Computed values

chalcopyrite cadmium silicon phosphide | r2SCAN0 | computed energy gap: 2.79 eV; vs measured: band gap 2.34 eV (chalcopyrite, single crystal, 300 K, optical absorption edge)
half-Heusler BiPdGd | r2SCAN0 | volume per atom: 25.1 A^3/atom
rutile-type iridium dioxide | SCAN | spin moment per Ir atom: 0.23 μB
LuNiC2 (Amm2) | r²SCAN | longitudinal elastic wave velocity: 5.90 km/s | transverse acoustic velocity: 3.43 km/s | Debye characteristic temperature: 497 K; vs measured: LuNiC2 (monoclinic CDW superstructure, Cm): Debye temperature 500 K (single crystal, calorimetric, low temperature specific heat)
Magnéli phase W₁₀O₂₉ | SCAN | enthalpy of formation: -2.27 eV/atom; vs measured: formation enthalpy -16200 kJ/mol for W20O58 (monoclinic)
CdBiO₂Cl (P2₁/m) | HSEsol | volume per atom: 18.4 A^3/atom; vs measured: volume 18.65 Å³/atom (293 K, diffraction)
Ba2SmInTe5 (Cmc21) | vdW-DF2 | enthalpy of formation: -1.38 eV/atom
half-Heusler CoZrSb | BEEF-vdW | bulk modulus B: 132 GPa; vs measured: bulk modulus 135 GPa
tetragonal CsO2 (I4/mmm) | r2SCANh | enthalpy of formation: -0.94 eV/atom; vs measured: formation enthalpy -289.73 kJ/mol (298 K)
rock-salt rubidium fluoride | vdW-DF3-opt2 | longitudinal elastic wave velocity: 3.61 km/s | transverse acoustic velocity: 1.97 km/s | Debye characteristic temperature: 226 K; vs measured: longitudinal speed of sound 3.416 km/s (rock salt, 295 K, Hill average of single-crystal constants, ultrasonic pulse), transverse speed of sound 1.82 km/s (rock salt, polycrystal), Debye temperature 222 K (rocksalt, from elastic constants, zero-temperature value from experimental elastic constants)
Na2In2GeSe6 (Cc) | vdW-DF2 | computed minimum direct band gap: 0.97 eV; vs measured: band gap 2.47 eV (powder, UV-vis-NIR diffuse reflectance)
LuLF (I4₁/a) | revPBE | shear modulus (isotropic average): 32.3 GPa | E (polycrystalline average): 84.5 GPa | isotropic Poisson's ratio: 0.307 | C11: 117 GPa | C12: 43.4 GPa | C13: 50.3 GPa